Computed values

Formula & Symmetry & Case & Theory & Volume [Å^3/atom] & measured \\
\hline
PdSiS4 & P2/m & - & rev-vdW-DF2 & 18.4 & - \\
AgBiBr$_6$Cs$_2$ & Fm$\bar{3}$m, No. 225 & - & PBEsol & 35.0 & - \\
YMnRuGe2 & I-4m2 & - & r2SCAN & 17.4 & - \\
AgF$_3$K$_2$ & P$\bar{3}$m1, No. 164 & - & PBEsol0 & 16.9 & - \\
CN$_4$Ru$_2$Ta$_3$ & P3m1, No. 156 & - & PET-OMat-S (machine-learned potential) & 10.9 & - \\
Al5B2P2As5 & R3m & +2% biaxial strain in the (0001) plane & PBEsol & 20.1 & - \\
post-perovskite Mn2O3 & Cmcm & - & PBEsol & 9.1 & Mn2O3 (Ia-3): volume 10.45 Å³/atom (diffraction) \\
face-centered cubic Ar & - & at 1.5 GPa & r2SCAN+D3(BJ) & 29.9 & - \\